DFT results

crystal & space group & system & functional & remark & result & measured \\
\hline
orthorhombic Ag$_{2}$S & Cmcm & - & GGA-PBE & - & bulk modulus B$_{0}$ 25 GPa & - \\
orthorhombic CdSSeZn & Pmm2 & - & GGA-PBEsol & - & m$_{e}$* 0.10 m0 & - \\
rock-salt ClLi & - & - & HSE06@PBE & - & theoretical direct band gap 7.763 eV & band gap = 9.4 eV (rock salt, mostly low-temperature values) \\
D022-Ga$_{3}$Ti & I4/mmm & - & GGA-PBE & - & atomic volume 16.0 A^3/atom & volume = 15.75 Å³/atom (diffraction) \\
orthorhombic AlB$_{3}$N$_{4}$ & Imm2 & under an applied pressure of 4.5 GPa & DFT-LDA & doubtful & m$_{e}$* 1.68 m0 & - \\
monoclinic HfO$_{7}$SiY$_{2}$ & Cm & uniaxially strained by +1% along [001] & GGA-PBE & doubtful & hole effective mass m$_{h}$* harmonically averaged over directions 1.684 m0 & - \\
Mg2ZnP2 & I4/mmm & - & r2SCAN+D3(BJ) & - & atomic volume 20.6 A^3/atom & - \\
Pb2SSe & R-3m & - & rev-vdW-DF2 & doubtful: it includes the strain energy of another functional's geometry & ΔH$_{f}$ -0.63 eV/atom & - \\
cubic GaNi$_{2}$Sn$_{3}$ & Fd-3m & - & GGA-PBE & - & magnetization M 0.00 μ_B/atom & - \\
AlGa5N6 & P31m & - & GGA-PBE & - & D$_{calc}$ 5.497 g/cm^3; nearest-neighbor distance averaged over all atoms 1.940 Å; lattice constant a 5.547 Å; lattice parameter c 5.211 Å; average nearest-neighbor distance at the 4-coordinate Ga site 1.970 Å & - \\
hexagonal O$_{2}$WZr & P-6 & under an applied pressure of 8 GPa & GGA-PBE & - & relative volume variation -3.443 % & - \\
rhombohedral CoIr & R-3m & (0001)-plane biaxial strain: -2.4%, cell clamped out of plane & GGA-PBE & - & magnetization M 0.00 μ_B/atom & - \\
orthorhombic Si$_{2}$TiV & Pmmm & - & GGA-PBE & without LO-TO splitting & highest optical phonon frequency at Γ 427 cm-1 & - \\
trigonal GaInN$_{4}$Sb$_{2}$ & P3m1 & - & GGA-PBE & - & DOS within ~0.2 eV of E$_{F}$ 0.240 states/eV per atom & - \\
HfGe2Si3N8 & Cm & +2.4% uniaxial strain along [001] & GGA-PBEsol & - & m$_{e}$* 0.34 m0 & - \\
Hf2TiN3 & C2/c & - & DFT-LDA & - & theoretical band gap E$_{g}$ 0.00 eV & - \\